Computed values

tetragonal Y6InAgZn4 (space group I4/mmm, #139) was studied in HSEsol, where its density of states within about 0.4 eV of the Fermi level equals 0.603 states/eV per atom.
Within DFT-LDA, tetragonal HfSc3Ta4Ga4 (space group I4mm, #107) (-4.5% [100] uniaxial strain) is found to have a density of states within about 0.4 eV of the Fermi level of 0.787 states/eV per atom.
Within DFT (PBEsol), tetragonal La4Pt3O8 (space group I4/mmm, #139) is found to have a density of states within about 0.4 eV of the Fermi level of 0.177 states/eV per atom.
Within HSE06 hybrid DFT, tetragonal Sc3ZnAlIn (space group I4/mmm, #139) is found to have a density of states within about 0.4 eV of the Fermi level of 0.424 states/eV per atom, a highest zone-centre vibration of the computed cell of 290.2 cm⁻¹ and an energy of mixing from Sc3ZnAl2 and Sc3ZnIn2 in the P4/mmm structure of 15.01 meV/atom.
Within DFT (PBEsol), monoclinic ordered InAs0.5Sb0.5 (space group C2/m, #12) is found to have a density of states within about 0.4 eV of the Fermi level of 0.491 states/eV per atom.
Within N12, tetragonal LaLuScAg3 (space group I4/mmm, #139) is found to have a density of states within about 0.4 eV of the Fermi level of 1.001 states/eV per atom.
monoclinic ordered HfZrCo2Zn0.5Cd0.5 (space group C2, #5) was studied in DFT (PBEsol), where its density of states within about 0.4 eV of the Fermi level equals 0.869 states/eV per atom, its shear modulus (Hill average) equals 49.29 GPa, its Young's modulus (Hill average) equals 133.8 GPa, its highest zone-centre vibration of the computed cell equals 257.3 cm⁻¹, its energy of mixing from HfZrCo2Zn and HfZrCo2Cd in the Imm2 structure equals 1.677 meV/atom and its Poisson's ratio (Hill average) equals 0.358.
Within PBEsol+SOC, Y2InN (space group C2/m) is found to have a density of states within about 0.4 eV of the Fermi level of 0.583 states/eV per atom.
Within AM05, η-Mn3N2 (space group I4/mmm, #139) ((001) in-plane biaxial strain of +3%, no out-of-plane cell relaxation) is found to have a density of states within about 0.4 eV of the Fermi level of 0.458 states/eV per atom and a largest spin moment on one atom of 3.345 μB. In the lab, unstrained Mn3N2 (I4/mmm) shows an ordered moment of 3.4 μB (for Mn, 11 K, neutron powder diffraction).
Within HISS, rhombohedral Mg2CoZn3 (space group R-3m, #166) is found to have a density of states within about 0.4 eV of the Fermi level of 0.375 states/eV per atom, a shear modulus (Hill average) of 52.00 GPa, a Young's modulus (Hill average) of 131.0 GPa, an elastic constant C11 of 152.1 GPa, an elastic constant C12 of 70.41 GPa and an elastic constant C13 of 45.04 GPa.
monoclinic InBiS2 (space group C2/m, #12) (under 2 GPa) was studied in optB88-vdW, where its density of states within about 0.4 eV of the Fermi level equals 0.135 states/eV per atom.
Within r²SCAN-L, tetragonal YLuAl2 (space group P4/mmm, #123) is found to have a density of states within about 0.4 eV of the Fermi level of 0.422 states/eV per atom and an energy of mixing from YAl and LuAl in the Pm-3m structure of 6.002 meV/atom.
Within HSE06 hybrid DFT, La4Ga2Si3Ge3 (space group C2) is found to have a density of states within about 0.4 eV of the Fermi level of 0.323 states/eV per atom.
Within r2SCAN meta-GGA, monoclinic In2CuGa3O6 (space group C2/m, #12) (ε_biax = -3% in the (001) plane) is found to have a density of states within about 0.4 eV of the Fermi level of 0.207 states/eV per atom, an energy relative to the unstrained cell of 23.79 meV/atom and a mean in-plane stress, positive in tension of -11.11 GPa.
tetragonal Rh10NiPt (space group I4/mmm, #139) was studied in WC, where its density of states within about 0.4 eV of the Fermi level equals 1.494 states/eV per atom and its largest spin moment on one atom equals 0.000 μB.
orthorhombic PbSi7C2Ge6 (space group Imm2, #44) was studied in BEEF-vdW, where its density of states within about 0.4 eV of the Fermi level equals 0.211 states/eV per atom.